DFT results

orthorhombic Sc₂Cu₂Sn [Cmmm] by PET-OMat-S (machine-learned potential) => atomic volume 18.3 Å³/atom
La3Al3TlSn2 [Cm] by DFT-PBEsol => atomic volume 26.2 Å³/atom
Al5Ga3P4As4 [P1] by DFT-r2SCAN => atomic volume 17.4 Å³/atom
InSO3H [P-1] by vdW-DF-cx => atomic volume 12.5 Å³/atom
hexagonal ScAgGa [P6₃/mmc] by DFT-PBEsol => atomic volume 17.9 Å³/atom
tetragonal Sr₈Ag [I4/mmm] by r2SCAN+D4 => atomic volume 48.8 Å³/atom
monoclinic HfIr₃Ge₄ [Pm] by DFT-PBEsol => atomic volume 16.3 Å³/atom
trigonal Al₂BPAs₂ [P3m1] by DFT-r2SCAN => atomic volume 19.1 Å³/atom
Zr2V3Ir [R-3m] by PET-MAD-S 1.6 (machine-learned potential) => atomic volume 16.7 Å³/atom
orthorhombic Au₂SnBi [Pmmn] by DFT-r2SCAN => atomic volume 24.3 Å³/atom
monoclinic Ru₂PdNiSi₄ [Pm] by DFT-PBEsol => atomic volume 13.2 Å³/atom
monoclinic InAl₃AsSb₃ [Cm] by DFT-r2SCAN => atomic volume 29.0 Å³/atom
tetragonal BaSr₂Zn [P4/mmm] by DFT-r2SCAN => atomic volume 43.9 Å³/atom
monoclinic Ag₃Sc₂AlO₆ [C2/m] by MACE-MPA-0+D3(BJ) (machine-learned potential) => atomic volume 12.9 Å³/atom
rhombohedral PbSnO₃ (lead metastannate) [R3c] by DFT (LDA) => atomic volume 13.1 Å³/atom [observed: PbSnO3 (Fd-3m): volume 15.39 Å³/atom (diffraction)]
monoclinic MgZnBiSbN₄ [Pc] by DFT-r2SCAN => atomic volume 14.8 Å³/atom
NbCo2Ga [Fm-3m] by SCAN => atomic volume 13.0 Å³/atom [observed: volume 13.17 Å³/atom (diffraction)]
triclinic ZnHgGe₂P₃As [P1] by DFT-HSE06 => atomic volume 21.8 Å³/atom
monoclinic CaLaCuTe₃ [P2₁/m] by DFT-HSE06 => atomic volume 32.0 Å³/atom
tetragonal CsCd₄PAs₂ [P4/mmm] by DFT-PBEsol => atomic volume 26.2 Å³/atom
Sb2Te2Se3 [C2/m] by PBEsol+D3 => atomic volume 27.8 Å³/atom
SrSeO4 [Cmcm] by r2SCAN+D3(BJ)-ATM => atomic volume 15.6 Å³/atom [observed: SrSeO4 (P21/c): volume 14.52 Å³/atom (diffraction)]
tetragonal Hf₄FeSi [P4/mcc] by DFT-r2SCAN => atomic volume 18.5 Å³/atom
rhombohedral FePt₄ [R-3m] by DFT-r2SCAN => atomic volume 14.8 Å³/atom
orthorhombic ScPt₂Si [Cmcm] by DFT-HSE06 => atomic volume 15.8 Å³/atom
monoclinic Zn₇S₃Te₃Se [Cm] by Stillinger-Weber (force field) => atomic volume 24.0 Å³/atom
orthorhombic TaNbRu₃ [Cmcm] by MACE-MPA-0 (machine-learned potential) => atomic volume 15.9 Å³/atom
trigonal Sc₃Sb₂S [P-3m1] by DFT-PBEsol => atomic volume 21.8 Å³/atom
trigonal Ca₂PbBr₆ [P-31m] by DFT-PBEsol => atomic volume 33.0 Å³/atom
monoclinic Si₂GeN₄ [P2₁/m] by MACE-MPA-0 (machine-learned potential) => atomic volume 11.2 Å³/atom
tetragonal Sc₄In₂O [I4/mmm] by DFT-r2SCAN => atomic volume 20.5 Å³/atom
rhombohedral La₃Y₂ [R-3m] by DFT-r2SCAN => atomic volume 35.5 Å³/atom